Crystal & Symmetry & System & Functional & Remark & Result & measured \\
\hline
Sc2InAlN4 & P4/mmm & - & DFT (PBEsol) & - & elastic constant C13 121.9 GPa; elastic constant C33 335.6 GPa; elastic constant C44 150.9 GPa & - \\
Al4TeSe2S & P3m1 & - & PBE+D3(BJ) & - & energy of formation -0.59 eV per atom & - \\
CdZn2Te3 & I-4m2 & +4.5% shear strain between [001] and [110] & DFT (PBEsol) & - & lowest optical phonon at the zone centre (negative if imaginary) 37.23 cm⁻¹ & - \\
cubic antiperovskite PbCa$_{3}$O & - & at 3 GPa & DFT (PBEsol) & - & lattice constant a 4.730 Å; density 5.388 g/cm³; mean distance to the nearest neighbour 2.561 Å; shortest distance from O to its first shell of neighbours 2.365 Å; longest distance from O to its first shell of neighbours 2.365 Å; change in volume -4.603 % & PbCa3O (Pm-3m) at ambient pressure: a = 4.85 Å (single crystal, 295 K, single-crystal X-ray diffraction) \\
TlAgTiMg & #216 & - & r2SCAN meta-GGA & - & calculated band gap 0.00 eV & - \\
HfNiO$_{3}$ & #161 & keeping the NiTiO$_{3}$ lattice & DFT (PBEsol) & - & calculated smallest direct gap 1.294 eV & - \\
Pt$_{2}$Pd$_{2}$Fe$_{3}$Mn & #99 & - & DFT (PBE) & - & volume 14.2 Å³ per atom & - \\
TaFeP$_{2}$I$_{2}$ & #187 & +1.6% biaxial (0001) strain at constant perpendicular cell length & vdW-DF-cx & - & density of states within about 0.2 eV of the Fermi level 0.675 states/eV per atom; spin polarisation near the Fermi level -38.29 %; largest spin moment on one atom 1.404 μB & - \\
Sn$_{3}$HfO$_{8}$ & #8 & keeping the HfTi$_{3}$O$_{8}$ lattice & DFT (PBEsol) & - & calculated smallest direct gap 2.685 eV & - \\
LiAsF$_{6}$ & #148 & - & PET-OMat-S (machine-learned potential) & - & volume 12.7 Å³ per atom & - \\
antiperovskite Cr3GaN & Pm-3m & +2% biaxial strain in the (001) plane, other dimensions held & PET-OMat-S (machine-learned potential) & - & energy relative to the unstrained cell 11.46 meV/atom; mean in-plane stress, positive in tension 7.515 GPa & - \\
SnPbSSe & P3m1 & on the lattice of ZnPbSSe & DFT-LDA & - & density of states within about 0.2 eV of the Fermi level 0.212 states/eV per atom; mean Fermi velocity 3.690 10⁵ m/s & - \\
PtTe$_{2}$ & #164 & - & vdW-DF & doubtful: it relaxed to a cell whose proportions differ from the given one's by over 8% & lowest optical phonon at the zone centre (negative if imaginary) 102.2 cm⁻¹ & - \\
In3GaAs4 & P-43m & +0.8% uniaxial strain along [111] & MACE-MPA-0 (machine-learned potential) & - & volume 28.3 Å³ per atom & - \\
open-framework Si (Si24) & Cmcm & -1.2% uniaxial strain along [010] & SCC-DFTB (tight binding) & - & calculated smallest direct gap 1.664 eV & unstrained Si (Cmcm): smallest direct gap = 1.39 eV (powder, optical absorption edge) \\
Al$_{4}$CuRh & #123 & at 5 GPa & r2SCAN meta-GGA & - & change in volume -4.032 % & - \\
Pb$_{2}$SnPr$_{2}$ & #127 & - & PET-OMat-S (machine-learned potential) & - & lowest optical phonon at the zone centre (negative if imaginary) 40.36 cm⁻¹ & - \\
Mg$_{2}$YVO$_{6}$ & Cc & - & PBE0 & - & calculated smallest direct gap 4.370 eV & - \\
In5P3As2 & R3m & - & GFN1-xTB (tight binding) & - & volume 27.1 Å³ per atom & - \\
GeTiO$_{4}$ & #149 & -1% isotropic strain within the (0001) plane & HSEsol & - & calculated smallest direct gap 5.797 eV & - \\
PtZrGe & #216 & - & PW91 & without LO-TO splitting & top optical phonon 201 cm⁻¹ & - \\
Co$_{2}$MoHfSi$_{2}$ & #26 & - & WC & - & density of states within about 0.4 eV of the Fermi level 0.584 states/eV per atom & - \\
LiIO$_{3}$ & #173 & -2% isotropic strain within the (0001) plane & DFT (PBE) & without LO-TO splitting & top optical phonon 771 cm⁻¹ & unstrained LiIO3 (P63): highest zone-centre phonon = 848 cm⁻¹ (single crystal, E1 polar mode, Raman) \\
In$_{4}$PAs$_{2}$Sb & #38 & -0.8% strain applied along the [010] axis & DFT (PBE) & - & volume 30.4 Å³ per atom & - \\